formula, space group, measured, method, result
ferroelectric LiTaO3, R3c, band gap = 4.5 eV (UV absorption edge), HSE06@PBE, computed band gap E_g 5.66 eV
α-quartz SiO2, -, "SiO2 (P42/mnm): optical gap = 8.75 eV (single crystal, 290 K, optical absorption threshold)", GW (G0W0 from PBEsol), computed E_g^dir 8.944 eV